DFT results

Within DFT (PBE), a film with its surfaces parallel to the (100) planes of Ca₃Hg₂ (approximately 8 Å thick, with Ag on the outermost Hg sites) is found to have an E_vac − EF of 2.90 eV. Within DFT (PBE), a sheet of TiSn2Se6 is found to have an E_vac − EF of 5.71 eV. Within vdW-DF-cx, the (0 1 0) surface plane of SnSi₂CGe₂ [No. 44] (t_film = 3.8 Å) is found to have an E_vac − EF of 4.51 eV. The (1 1 1) surface plane of L12 Fe₃Pd [No. 221] (t_film = 4.3 Å) was studied in DFT (PBEsol), where its E_vac − EF equals 4.74 eV. The (1 1 1) surface plane of Ag [No. 225] (t_film = 7.2 Å) was studied in RPBE, where its E_vac − EF equals 4.25 eV. Experimentally, it has a work function of 4.48 eV (fcc, (111) face, secondary electron cutoff). An ultrathin sheet of 1T-TiSe₂ (3 layers thick) was studied in PBE+rVV10L, where its E_vac − EF equals 5.38 eV. Within DFT (PBE), the (1 0 1) surface plane of Ca₃Cu₂O₄Cl₂ [No. 139] (t_film = 3.8 Å) is found to have an E_vac − EF of 5.20 eV. Within DFT-LDA, the (0 0 1) surface plane of MnP-type PdGe (t_film = 12.4 Å) is found to have an E_vac − EF of 4.73 eV. The (1 0 0) surface plane of PtPdSi₂ [No. 31] (t_film = 3.5 Å) was studied in DFT-LDA, where its E_vac − EF equals 5.03 eV. The (1 1 1) surface plane of Ba [No. 225] (t_film = 10.7 Å) was studied in r2SCAN meta-GGA, where its E_vac − EF equals 2.32 eV. Experimentally, Ba (Im-3m) has a work function of 2.5 eV (approximate value, photoelectric). Within r2SCAN meta-GGA, the (0 0 1) surface plane of W₂MoSi₆ [No. 21] (t_film = 19.9 Å) is found to have an E_vac − EF of 4.18 eV. The (10-10) surface plane of MoN [No. 194] (t_film = 12.4 Å) was studied in DFT (PBEsol), where its E_vac − EF equals 4.66 eV. As measured, MoN (phase not stated) has a work function of 5.33 eV (capacitor top electrode material). Within rev-vdW-DF2, a (110) film of TaNbTc2 (about 9 Å thick, with Hf for the outermost Ta) is found to have an E_vac − EF of 4.68 eV. The (0 1 0) surface plane of TiNbGe₂ [No. 65] (t_film = 9.4 Å) was studied in DFT (PBE), where its E_vac − EF equals 3.75 eV. Within DFT (PBE), the (11-20) surface plane of Si₂CGe [No. 160] (t_film = 5.1 Å) is found to have an E_vac − EF of 4.78 eV. The (1 0 0) surface plane of C11b Cr₂Al (t_film = 7.3 Å) was studied in r2SCAN meta-GGA (remark: doubtful), where its E_vac − EF equals 3.80 eV. Within DFT-LDA, the (1 1 0) surface plane of osbornite (TiN) (t_film = 6.0 Å) is found to have an E_vac − EF of 3.67 eV. Measurements on TiN (Fm-3m) find a work function of 4.6 eV. Within rev-vdW-DF2, the (010) surface of FeNiB2 [P21/m] (6.0 Å film) is found to have an E_vac − EF of 5.57 eV. The (110) surface of MnFePdSi [F-43m] (4.1 Å film) was studied in DFT (PBEsol), where its E_vac − EF equals 4.61 eV. The (1 0 0) surface plane of ordered TiSi₀.₅Sn₀.₅ [No. 31] (t_film = 5.7 Å) was studied in DFT (PBE), where its E_vac − EF equals 4.16 eV. The (0 0 1) surface plane of WGe₂ [No. 139] (t_film = 16.4 Å) was studied in DFT (PBE), where its E_vac − EF equals 4.34 eV. Within DFT (PBE), the (0 0 1) surface plane of rock-salt ZrN [No. 225] (t_film = 13.8 Å) is found to have an E_vac − EF of 2.35 eV. When ZrN (Fm-3m) is measured, the work function is 3.9 eV. Within DFT-LDA, an ultrathin sheet of B₂S₂Te [No. 164] (3 layers thick) is found to have an E_vac − EF of 3.87 eV. Within DFT (PBE), the (0001) surface plane of WRh₃ [No. 194] (t_film = 10.8 Å) is found to have an E_vac − EF of 4.98 eV.